Computed values

Mn<sub>2</sub>InC (P6<sub>3</sub>/mmc, No. 194) | DFT-r2SCAN | shear modulus of elasticity 91 GPa | tensile modulus 222 GPa
Ta<sub>3</sub>AgSi (Cm, No. 8) | DFT-r2SCAN | theoretical density 13.40 g/cc | energy above the lowest-energy combination of other phases 103 meV per atom | cohesion energy 6.56 eV/atom | D(E<sub>F</sub>) 0.55 per eV per atom
Al3O4(OH) (Cc) | DFT-HSE06 | theoretical energy gap 7.88 eV
monoclinic Pb3(PO4)2 (C2/c) | r2SCANh | theoretical energy gap 4.82 eV
gallium(I) selenide (Ga<sub>2</sub>Se) (R-3, No. 148) | r2SCAN+rVV10 | ΔE<sub>f</sub> -0.41 eV/atom
BPTeSe3 (P1) | r2SCAN+rVV10 (remark: the magnetic order is undecided) | maximum atomic magnetic moment μ<sub>max</sub> 0.26 Bohr magnetons | saturation magnetization 0.01 T | absolute value of the spin polarization at E<sub>F</sub> 53 %
CuCrF8 (Cmcm) | r2SCAN+U+rVV10 | ΔE<sub>f</sub> -2.02 eV/atom
PAt<sub>3</sub>O<sub>4</sub> (P2/c, No. 13) | r2SCAN+rVV10 | theoretical density 6.27 g/cc | energy above the lowest-energy combination of other phases -76 meV per atom
Nd<sub>2</sub>InGe<sub>2</sub> (P4/mbm, No. 127) | DFT-r2SCAN | mean atomic volume 24.8 Å3/atom [lab value: volume 24.30 Å³/atom (diffraction)]
Zn<sub>3</sub>Be<sub>2</sub>O<sub>5</sub> (Pna2<sub>1</sub>, No. 33) | DFT-r2SCAN | theoretical density 5.13 g/cc | cohesion energy 4.75 eV/atom
AlP<sub>3</sub>O<sub>6</sub>N<sub>2</sub> (C2, No. 5) | r2SCAN+rVV10 | B<sub>0</sub> 31 GPa
Ca<sub>5</sub>VP<sub>4</sub> (Cm, No. 8) | DFT-r2SCAN | net spin moment 0.00 Bohr magnetons per atom